Calculated properties

We ran r2SCAN+D3(BJ) on RuWV4 (Cmmm) and found that its volume is 13 Å³/atom. When AlIn3As4 (P3m1) (-0.75% biaxial strain in the (0001) plane) is calculated with DFT-HSE06, the volume is 27 Å³/atom. When SrO2 (Immm) is calculated with MACE-MPA-0 (machine-learned potential), the volume is 16 Å³/atom. Experiment gives SrO2 (I4/mmm) a volume of 13.76 Å³/atom (diffraction). When Al3PAs2 (Imm2) (at 2 GPa) is calculated with PET-OMat-S (machine-learned potential), the volume is 22 Å³/atom. When half-Heusler FeNbSb is calculated with PBEsol+U, the volume is 17 Å³/atom. We ran DFT-PBEsol on VZrO4 (Pc) and found that its volume is 11 Å³/atom. When B2 RhAl (Pm-3m) (+2% biaxial strain in the (111) plane) is calculated with DFT-HSE06, the volume is 13 Å³/atom. We ran DFT-PBEsol on Ga2InAlS4Se2 (P1) (+2.4% uniaxial strain along [010]) and found that its volume is 24 Å³/atom. We ran DFT-r2SCAN on ZnMg3O4 (Pmm2) and found that its volume is 11 Å³/atom. We ran DFT-r2SCAN on CuNiGaAl (P4mm) and found that its volume is 12 Å³/atom. When Nb2IrPt5 (I4/mmm) is calculated with MACE-MPA-0 (machine-learned potential), the volume is 16 Å³/atom. When LaAg4Zn2 (I4/mmm) is calculated with PET-OMat-S (machine-learned potential), the volume is 20 Å³/atom. When Tl2SBr3Cl3 (Fmm2) is calculated with DFT-HSE06, the volume is 30 Å³/atom. We ran HISS on γ-CuTi-type AgTi (+2.4% uniaxial strain along [110]) and found that its volume is 17 Å³/atom. In the lab, unstrained AgTi (P4/mmm) shows a volume of 17.17 Å³/atom (diffraction). When MoRbTeO6 (P312) (-0.5% uniaxial strain along [0001]) is calculated with OFR2, the volume is 17 Å³/atom. When CuS (F-43m) is calculated with DFT-HSE06 (remark: doubtful: it relaxed to a cell whose proportions differ from the given one's by over 8%), the volume is 17 Å³/atom. When CuS (P63/mmc) is measured, the volume is 16.96 Å³/atom (295 K, diffraction).